formula; symmetry; case; method; remark; highest optical phonon frequency at Γ [cm⁻¹]; experiment
Au₃Sn; No. 225; -; GGA-PBEsol; without LO-TO splitting; 109; -
NaBiPb2O6; C2/m; -; GGA-PBEsol; without LO-TO splitting; 577; -
Cu₆AlGe; No. 123; -; GGA-PBEsol; without LO-TO splitting; 299; -
ZrNi₄Zn₂Ge; No. 123; -; GGA-PBEsol; without LO-TO splitting; 253; -
Pb5Se4Te; R3m; -; PET-MAD-S 1.6 (machine-learned potential); without LO-TO splitting; 176; -
Nb10Pb7; P-31m; -; HSE; without LO-TO splitting; 241; -
C4H5BrAtN3; P-1; -; rVV10; without LO-TO splitting; 3386; -
CsKP₃; No. 69; -; GGA-PBEsol; without LO-TO splitting; 510; -
ZnV₂O₆; No. 12; lattice parameters set to CdV₂O₆ values; GGA-PBEsol; without LO-TO splitting; 915; unstrained ZnV2O6 (C2/m): highest zone-centre phonon = 914 cm⁻¹ (powder, Raman)
Ru3Cu; Pmm2; -; MACE-MPA-0 (machine-learned potential); without LO-TO splitting; 216; -
Ti₂Ir₄Ni₂B; No. 139; -; GGA-PBEsol; without LO-TO splitting; 731; -
Cs₂SrClI₃; No. 71; -; PET-OMat-S (machine-learned potential); without LO-TO splitting; 222; -
Mg₃CoO₄; No. 65; -; MACE-MPA-0 (machine-learned potential); without LO-TO splitting; 517; -
LaIrRhPt₃; No. 74; -; SevenNet-l3i5 (machine-learned potential); without LO-TO splitting; 226; -
W₃Nb₃Pt₂; No. 25; -; GGA-PBEsol; without LO-TO splitting; 304; -
C₄H₃N₃; No. 7; -; PET-OMat-S+D3(BJ) (machine-learned potential); without LO-TO splitting; 3195; -
C₄H₆I₂N₂Zn; No. 63; -; rVV10; without LO-TO splitting; 3051; -
Ti₅CoSi₂; No. 115; -; PET-OMat-S (machine-learned potential); without LO-TO splitting; 332; -
ordered La₄BiTe₂Se₀.₅S₀.₅; No. 12; -; GGA-PBEsol; without LO-TO splitting; 219; -
Ga₂AlAs₂Sb; No. 156; -; GGA-PBEsol; without LO-TO splitting; 369; -
C₁₄H₁₂F₁₂I₂N₂; No. 2; under 6 GPa; PET-MAD-S 1.6+D3(BJ) (machine-learned potential); without LO-TO splitting; 3212; -
Nb₅Fe₄Au; No. 123; -; MACE-MPA-0 (machine-learned potential); without LO-TO splitting; 220; -
Ba₂TaO₄; No. 139; -; HSE; without LO-TO splitting; 555; -
P₂Se₃; No. 164; -; LDA; without LO-TO splitting; 373; -
C₈H₇BrO₂; No. 2; under 2 GPa; PET-OMat-S+D3(BJ) (machine-learned potential); without LO-TO splitting; 3172; -
K₄CuP₂; No. 166; -; PET-OMat-S (machine-learned potential); without LO-TO splitting; 393; -
Sr₂CaIrSe₆; No. 14; -; GGA-PBEsol; without LO-TO splitting; 255; -
C₂H₁₆Ga₉N; No. 4; -; PET-OMat-S+D3(BJ) (machine-learned potential); without LO-TO splitting; 3023; -
C₂₂H₃₂Se₄; No. 2; -; r2SCAN+D3(BJ)-ATM; without LO-TO splitting; 3116; -
Y3ZrAs4; Cmmm; -; r²SCAN; without LO-TO splitting; 227; -
TiPdPb; No. 216; -; EAM (force field); without LO-TO splitting; 163; -
Fe₂B₃; No. 63; -; MACE-MPA-0 (machine-learned potential); without LO-TO splitting; 922; -